Within GW (G₀W₀@PBE), zincblende AlSb is found to have a theoretical energy band gap of 1.85 eV. Experiment gives it a band gap of 1.6 eV (sphalerite, 298 K).

Within LDA, calomel (HgCl) is found to have an atomic volume of 25.0 A^3/atom. In experiments on it, the volume is 27.35 Å³/atom (diffraction).

Be1 Cd2 O3 (space group Imm2, #44) was studied in PBE, where its theoretical minimum direct band gap equals 0.488 eV.

Ca2 O6 P1 Sc1 (space group I4/m, #87) was studied in CHGNet 0.3.0+D3(BJ) (machine-learned potential) (remark: without LO-TO splitting), where its maximum zone-center phonon frequency (no LO-TO splitting) equals 810 cm-1.

Hf1 Si4 Ti3 (space group Pm, #6) was studied in PBEsol, where its unit cell dimension a equals 5.035 Å, its b equals 3.654 Å, its cell parameter along the c axis equals 6.563 Å, its volumetric mass density equals 5.976 g/cm3, its mean nearest-neighbour distance equals 2.492 Å and its angle β between the conventional lattice vectors a and c equals 90.53 °.

BaPbSn2O6 (space group Amm2) (+1% biaxial strain in the (001) plane, other dimensions held) was studied in r²SCAN, where its lowest optical-branch frequency at the BZ center (negative for an imaginary mode) equals -32.56 cm-1.

Within LDA, a sheet of Mo1 S2 (remark: doubtful) is found to have a reciprocal of the direction-averaged inverse hole effective mass of 0.570 mₑ.

Within PBE, Hf1 O4 Zr1 (space group P-4m2, #115) (uniaxial [110] strain of -0.8%) is found to have an average Poisson strain of 0.172 %.